First-principles data

Task: estimate the PBEsol result for wolframite-type NiMoO4 (space group P2/c) (+1.2% uniaxial strain along [100]) (remark: not the ground state).
Answer: largest local spin magnetic moment μ_spin 1.480 μB, strain energy Es 0.679 meV per atom and σ_uniaxial (tensile > 0) 1.792 GPa
Experimentally, unstrained NiMoO4 (C2/m) has an ordered moment of 1.62 μB (for Ni, 1.5 K, neutron powder diffraction).